Simulation summary

Task: estimate the r2SCAN+D3(BJ) result for Ge3Si3N8 (R3).
Answer: calculated largest E_g near the Fermi energy 3.192 eV and calculated energy separation between the highest filled and lowest empty states 3.192 eV

Task: estimate the r2SCAN+D3(BJ) result for Ag2AlGaTe4 (I-4).
Answer: calculated largest E_g near the Fermi energy 1.013 eV and calculated energy separation between the highest filled and lowest empty states 1.013 eV

Task: estimate the r2SCAN result for scandium indium oxide (ScInO3) (R-3).
Answer: calculated largest E_g near the Fermi energy 3.856 eV and calculated energy separation between the highest filled and lowest empty states 3.856 eV

Q: What does BLYP give for a sulfur-for-nitrogen substitution (SN) in γ-Ge3N4 (sublattice concentration 1/16)?
A: The calculated largest E_g near the Fermi energy is 0.759 eV and the calculated energy separation between the highest filled and lowest empty states is 0.000 eV.

Q: What does PBEsol give for a lead-for-gallium substitution (PbGa) (site 1 of 3) in indium gallium nitride (InGa3N4) (P3m1) (sublattice concentration 1/12)?
A: The calculated largest E_g near the Fermi energy is 0.325 eV and the calculated energy separation between the highest filled and lowest empty states is 0.000 eV.
When In0.25Ga0.75N (alloy, wurtzite, P63mc) is measured, the band gap is 2.71 eV (film, spectroscopic ellipsometry).

Task: estimate the PBE result for Te substituting for P (next to 3 Li and 6 Mg) in MgLiP (P-62m) (5.56% Te).
Answer: calculated largest E_g near the Fermi energy 0.308 eV and calculated energy separation between the highest filled and lowest empty states 0.000 eV
In the lab, undoped MgLiP (cubic MgAgAs type (C1b, half-Heusler), F-43m) shows a band gap of 2.3 eV (powder, 300 K, UV-Vis diffuse reflectance).

Q: What does B3LYP give for GaAl4P3As2 (Cm)?
A: The calculated largest E_g near the Fermi energy is 2.799 eV and the calculated energy separation between the highest filled and lowest empty states is 2.799 eV.

Q: What does optB88-vdW give for cubic GaN?
A: The calculated largest E_g near the Fermi energy is 1.857 eV and the calculated energy separation between the highest filled and lowest empty states is 1.857 eV.
In the lab, it shows a band gap of 3.3 eV (cubic).